Crystal & Space group & System & Method & Remark & Result & experiment \\
\hline
hexagonal zirconium molybdenum sulfide (ZrMoS$_{4}$) & P-6m2, No. 187 & - & PBEsol & doubtful & density of states N(E) averaged over approximately E$_{F}$ ± 0.2 eV 0.160 states/eV per atom & - \\
rhombohedral sodium bismuth vanadium oxide (Na$_{2}$BiVO$_{6}$) & R3, No. 146 & - & PBE & - & hole conductivity effective mass (directional harmonic mean) 3.948 m_0 & - \\
monoclinic Pt$_{2}$Ni$_{2}$GeSi$_{3}$ & Pm, No. 6 & - & PBE & doubtful: it includes the strain energy of another functional's geometry & heat of formation -0.49 eV per atom & - \\
monoclinic TaWMo$_{6}$ intermetallic & Pm, No. 6 & +1% biaxial strain in the (001) plane & AM05 & - & density of states N(E) averaged over approximately E$_{F}$ ± 0.2 eV 0.539 states/eV per atom & - \\
tetragonal Co$_{6}$FeNi$_{7}$ intermetallic & P4/mmm, No. 123 & - & PBE & - & V/N 11.2 Å³ per atom & - \\
HfRh3 & Pm-3m & - & PBE & doubtful: it includes the strain energy of another functional's geometry & heat of formation -0.72 eV per atom & - \\
hafnium zirconium sulfide (HfZrS$_{4}$) & - & two-dimensional crystal, +2.4% uniaxial strain along a shortest lattice vector, other dimensions held & MACE-MPA-0 (machine-learned potential) & - & lowest Γ-point phonon frequency excluding acoustic modes (imaginary reported as negative) 49.78 cm⁻¹ & - \\
rhombohedral cesium zirconium tin iodide (Cs$_{4}$ZrSnI$_{12}$) & R-3m, No. 166 & +1.5% biaxial strain in the (11-20) plane & PBE & - & V/N 49.4 Å³ per atom & - \\
YAlO3 & Imma & -2% biaxial strain in the (001) plane & GLLB-SC & - & CBM effective mass 0.84 m_0 & - \\
hexagonal zinc selenide (ZnSe) & P6$_{3}$mc, No. 186 & on the lattice of ZnS & PET-MAD-S 1.6 (machine-learned potential) & - & Voigt–Reuss–Hill shear modulus 25.31 GPa; modulus of elasticity (Hill average) 70.89 GPa; c$_{11}$ 152.7 GPa; c$_{12}$ 103.9 GPa; c$_{13}$ 94.26 GPa; c$_{33}$ 182.8 GPa & unstrained ZnSe (F-43m): shear modulus = 29.1 GPa, Young's modulus = 70 GPa \\
Pb3Fe2Si4O14 & P321 & - & PBE+U & - & cell length a 8.593 Å; c lattice constant 4.650 Å & - \\
AlY6Li & P-6m2 & - & PBE & - & calculated density 4.153 g cm⁻³; average distance from each atom to its closest neighbor 3.326 Å; cell length a 6.962 Å; c lattice constant 5.405 Å; mean Al-site bond distance (CN = 12) 3.400 Å & - \\
monoclinic tin cadmium telluride (SnCdTe$_{2}$) & C2/m, No. 12 & on the lattice of SnGeTe2 & MACE-MPA-0 (machine-learned potential) & without LO-TO splitting & top zone-centre optical mode 115 cm⁻¹ & - \\
CoZn2O3 & Cmc21 & no spin & PBE & - & V/N 11.6 Å³ per atom & - \\
rhombohedral Mg$_{2}$AsI & R3m, No. 160 & +1.5% uniaxial strain along [11-20] & PBEsol & - & E(ε) − E(0) 0.751 meV atom⁻¹; uniaxial tensile stress (negative in compression) 0.517 GPa & - \\
tetragonal lanthanum cobalt gold silicide (La$_{2}$Co$_{3}$AuSi$_{4}$) & P-4m2, No. 115 & - & r2SCAN & doubtful & heat of formation -0.65 eV per atom & - \\